Simulation summary

When LaPd2Si [#166] is calculated with r2SCAN, the E_f is -0.9 eV/atom.

We ran r2SCAN on Ti3VC2Ga2 [P3m1] and found that its resistivity ρ at 300 K is 32 μΩ-cm.

When TiAg2Au [#139] is calculated with EAM (force field), the modulus of rigidity (Hill average) is 30.36 GPa, the aggregate Young's modulus Y (VRH) is 84.21 GPa, the C11 is 151.5 GPa, the C12 is 129.9 GPa, the C13 is 107.5 GPa and the C33 is 137.2 GPa.

We ran r2SCAN on Sr3Tl2As4 [#12] (remark: doubtful: it includes the strain energy of another functional's geometry) and found that its E_f is -0.8 eV/atom.

We ran Stillinger-Weber (force field) on CdZn2SeTe2 [#3] (uniaxially strained by +2.4% along [010]) (remark: doubtful: it relaxed to a cell whose proportions differ from the given one's by over 8%) and found that its lowest zone-centre optic mode frequency (negative when imaginary) is -27.73 cm^-1.

When delafossite LaCuO2 [R-3m] is calculated with mBJ, the theoretical minimum vertical band gap is 2.861 eV.

When NbSbO5 [#85] is calculated with r2SCAN, the V/N is 13 Å^3/atom.

When CrRh4 [#139] is calculated with MACE-MPA-0 (machine-learned potential), the incompressibility is 250 GPa.

When NaAgGa2Te4 [#82] is calculated with r2SCAN (remark: without LO-TO splitting), the highest optical phonon frequency at Γ is 206 cm^-1.

We ran r2SCAN+D3(BJ) on AsSBr [#186] and found that its lowest zone-centre optic mode frequency (negative when imaginary) is 21.81 cm^-1.

We ran HSE06 on manganese aluminium boride MAB phase ((001) in-plane biaxial strain of +3%) (remark: doubtful: it relaxed to a cell whose proportions differ from the given one's by over 8%) and found that its density of states within about 0.2 eV of the Fermi energy is 0.236 states/eV per atom, its degree of spin polarisation around EF is -2.06 %, its highest spin moment of any atom is 3.370 μB, its E(ε) − E(0) is -247.6 meV/atom and its avg. in-plane stress (+ = tension) is 2.284 GPa. In experiments on unstrained Mn2AlB2 (Cmmm), the ordered moment is 0.71 μB (for Mn, at 1.6 K, by neutron diffraction).

We ran WC on beta-Ga2O3 [C2/m] (+2% uniaxial strain along [010]) and found that its V/N is 11 Å^3/atom. In the lab, unstrained Ga2O3 (C2/m) shows a volume of 10.44 Å³/atom (273 K, diffraction).

When BaZrPt [#129] is calculated with MACE-MPA-0 (machine-learned potential) (remark: without LO-TO splitting), the highest optical phonon frequency at Γ is 176 cm^-1.

We ran PET-MAD-S 1.6 (machine-learned potential) on Zn2GaPN4 [#82] ((001) in-plane biaxial strain of +3%) (remark: without LO-TO splitting) and found that its highest optical phonon frequency at Γ is 845 cm^-1.

When CaNiN (calcium nickel nitride) [#131] is calculated with LDA, the E_f is -0.9 eV/atom.

When B2CS [I-42d] is calculated with PBEsol, the E_f is -0.2 eV/atom.